Simulation summary

HSE06 gives tetragonal Ni5 Pt1 Sn2 (I4/mmm, No. 139) a calculated electronic band gap of 0.00 eV.
HSE06 gives SrHfP2O8 (P-3m1) a calculated electronic band gap of 5.95 eV.
HSE06 predicts that tetragonal B1 Mg3 N3 (P4/mmm, No. 123) has a calculated electronic band gap of 1.36 eV.
rSCAN gives cinnabar (HgS) a calculated electronic band gap of 1.86 eV. Experimentally, it has a band gap of 2.0 eV.
HSE06 gives cubic Ca3 F8 Pb1 (Pm-3m, No. 221) (+1.6% biaxial strain in the (001) plane, other dimensions held) a calculated electronic band gap of 6.43 eV.
WC predicts that orthorhombic Au1 Br3 Cs2 Rb2 (Cmmm, No. 65) has a calculated electronic band gap of 3.47 eV.
AM05 predicts that orthorhombic Hg1 Mg3 Te4 (Amm2, No. 38) (+2% uniaxial strain along [001], other dimensions held) has a calculated electronic band gap of 0.84 eV.
DD-RSH-CAM predicts that trigonal Cs1 Ga1 H1 P1 (P3m1, No. 156) has a calculated electronic band gap of 2.45 eV.
r2SCAN predicts that orthorhombic Mo1 P2 (Cmc21, No. 36) (+2.25% shear strain between [001] and [010]) has a calculated electronic band gap of 0.00 eV. When unstrained Mo1 P2 (orthorhombic Cmc21) is measured, the band gap is 0 eV (metallic, no gap).
r2SCAN gives cubic H6 Ir1 Rb1 Sr1 (F-43m, No. 216) (on the lattice of CsSrIrH6) a calculated electronic band gap of 3.38 eV.
LC-ωPBE predicts that orthorhombic Ge1 Sn1 (Imm2, No. 44) has a calculated electronic band gap of 4.05 eV.
HISS predicts that orthorhombic Au5 Tl1 (Cmmm, No. 65) has a calculated electronic band gap of 0.00 eV.